Au2O3 (gold sesquioxide) (No. 43) (under 4 GPa) was studied in PBEsol, where its theoretical lowest direct band-gap energy E_dir equals 1.265 eV. Within PBEsol, BaPbHf2O6 (No. 38) is found to have a theoretical lowest direct band-gap energy E_dir of 3.911 eV. Within PBEsol+U, Cs3ZnBr5 (No. 140) is found to have a theoretical lowest direct band-gap energy E_dir of 3.661 eV. Within PBEsol, InY2AlN4 (No. 156) is found to have a theoretical lowest direct band-gap energy E_dir of 1.142 eV. LiBiO3 (lithium bismuthate) (No. 167) was studied in PBE, where its theoretical lowest direct band-gap energy E_dir equals 0.763 eV. When LiBiO3 (Pccn) is measured, the optical gap is 1.8 eV (diffuse reflectance). Within HSE06@PBE, Tl2CdSnTe4 (No. 121) is found to have a theoretical lowest direct band-gap energy E_dir of 1.024 eV. WS3 (tungsten(VI) sulfide) (No. 130) was studied in LDA, where its theoretical lowest direct band-gap energy E_dir equals 0.743 eV. ScInO3 (I4/mcm) was studied in PBE, where its theoretical lowest direct band-gap energy E_dir equals 1.490 eV. Within HSE06@PBE, a sheet of GeSe (+2.4% uniaxial strain along a shortest lattice vector) is found to have a theoretical lowest direct band-gap energy E_dir of 1.259 eV. Within PBE+D3(BJ), Al4PAs2Sb (Pmm2) is found to have a theoretical lowest direct band-gap energy E_dir of 0.837 eV. CdInAlO4 (R3m) (on the lattice of MgInAlO4) was studied in PBE0, where its theoretical lowest direct band-gap energy E_dir equals 3.824 eV. Within HSE06@PBE, Zr2GeSiO8 (No. 82) is found to have a theoretical lowest direct band-gap energy E_dir of 6.200 eV. Within PBE+D3, AlSbO4 (aluminium antimonate) (No. 152) (biaxially strained by +1.5% in the (0001) plane) is found to have a theoretical lowest direct band-gap energy E_dir of 2.352 eV. Within LDA, Pb2Bi2Se5 (No. 164) (biaxially strained by +1% in the (0001) plane) is found to have a theoretical lowest direct band-gap energy E_dir of 0.287 eV. InGa3Se2S2 (No. 156) (biaxially strained by +2% in the (0001) plane) was studied in HSE06@PBE, where its theoretical lowest direct band-gap energy E_dir equals 1.228 eV. In4Te3S (No. 65) (biaxially strained by +1.6% in the (001) plane) was studied in HSE06@PBE, where its theoretical lowest direct band-gap energy E_dir equals 0.650 eV. LaYAl2O6 (No. 121) was studied in HSE06@PBE, where its theoretical lowest direct band-gap energy E_dir equals 5.462 eV. Within PBEsol, CaLuScTe2Se2 (No. 10) is found to have a theoretical lowest direct band-gap energy E_dir of 0.443 eV. Within HSE06, a sheet of Ge4P2BrCl (+6% uniaxial strain in its plane, at right angles to a shortest lattice vector) is found to have a theoretical lowest direct band-gap energy E_dir of 1.946 eV. half-Heusler VFeSb (using the NbFeSb cell parameters) was studied in PBEsol, where its theoretical lowest direct band-gap energy E_dir equals 0.831 eV. WSSe (P-3m1) (+1.5% uniaxial strain along [11-20], other dimensions held) was studied in GFN1-xTB (tight binding), where its theoretical lowest direct band-gap energy E_dir equals 1.949 eV. As measured, WSSe (alloy, P63/mmc) has an optical gap of 1.77 eV (1 layer, micro-photoluminescence peak). Pb2O3 (dilead trioxide) (No. 63) was studied in HSE06@PBE, where its theoretical lowest direct band-gap energy E_dir equals 1.801 eV. Within SCAN, Ruddlesden-Popper distrontium stannate (No. 139) is found to have a theoretical lowest direct band-gap energy E_dir of 3.856 eV. As measured, Sr2SnO4 (Cmce) has an optical gap of 4.6 eV (roughly, at an unstated temperature, by optical absorption). Pb2SO5 (C2/m) (+2% biaxial strain in the (001) plane, other dimensions held) was studied in r2SCAN, where its theoretical lowest direct band-gap energy E_dir equals 3.661 eV.